Formula; Symmetry; System; Functional; Remark; Result; measured
cubic CaGa₆; Pm-3m; -; WC; -; average volume per atom 29 Å^3/atom; -
NaAsF4; R-3m; -; rev-vdW-DF2; doubtful: it includes the strain energy of another functional's geometry; formation enthalpy -2.2 eV/atom; -
wurtzite indium(III) antimonide; -; under biaxial strain of +1% in the (11-20) plane, other dimensions fixed; MACE-MPA-0 (machine-learned potential); without LO-TO splitting; highest-frequency Γ mode without LO–TO splitting 168 cm^-1; unstrained InSb (zincblende, F-43m): highest zone-centre phonon = 179.6 cm⁻¹ (300 K, polarized micro-Raman)
KCu4O3; P4/mmm; -; DFT (PBEsol); -; density of states N(E) averaged over approximately EF ± 0.2 eV 0.698 states/eV per atom; -
orthorhombic HfZr₂TiO₈; Pmm2; at 3 GPa; DFT-LDA; -; average volume per atom 10 Å^3/atom; -
ZnGaAl; P4mm; -; DFT (PBEsol); -; "lattice parameter along the a axis 2.788 angstrom; c-axis lattice parameter 6.529 angstrom; calculated density 5.304 g/cm3; average distance from each atom to its closest neighbor 2.672 angstrom"; -
rhombohedral RuCoSi₄; R-3m; -; SCAN; -; density of states N(E) averaged over approximately EF ± 0.2 eV 0.304 states/eV per atom; -
rhombohedral InAlN₂; R3m; at the lattice parameters of InGaN₂; HSE06 hybrid DFT; -; calculated lowest direct bandgap 1.794 eV; Al0.5In0.5N (alloy, wurtzite, P63mc): optical gap = 2.56 eV (film, sputtered on sapphire, degenerate n-type 10^20-10^21 cm-3, Burstein-Moss shifted)
orthorhombic Li₃Ag₃Sn₂; Pmm2; -1% (001) biaxial strain; DFT (PBEsol); -; "largest Li–ligand distance in the first coordination shell 2.968 angstrom; strain perpendicular to the (001) plane 0.967 %"; -
Pb8C7Ge; P3m1; at 4 GPa; rev-vdW-DF2; -; volume strain εV -4.720 %; -
hexagonal Mn₂IrCoGe₂; P-6m2; +2% (0001) biaxial strain; MACE-MPA-0 (machine-learned potential); -; "strain-induced change in total energy 13.26 meV atom⁻¹; direction-averaged in-plane stress σip (positive for tension) 7.503 GPa"; -
rhombohedral HfSiC₂; R3m; +0.5% uniaxial strain parallel to [1-100]; DFT (PBE); -; static dielectric constant κ 17; -
NiB; Pnma; -; DFT (PBE); -; average volume per atom 8 Å^3/atom; NiB (Cmcm): volume = 8.02 Å³/atom (diffraction)
ZrTi4N5; Immm; +1% biaxial strain in the (001) plane; r2SCAN meta-GGA; -; average volume per atom 10 Å^3/atom; -
PbZr3O4F6; Fm-3m; -; PET-OMAD-S (machine-learned potential); without LO-TO splitting; highest-frequency Γ mode without LO–TO splitting 642 cm^-1; -
monoclinic Ga₃AlN₄; Pm; +1% (001) biaxial strain; PET-OMat-S (machine-learned potential); -; "strain-induced change in total energy 2.625 meV atom⁻¹; direction-averaged in-plane stress σip (positive for tension) 3.668 GPa"; -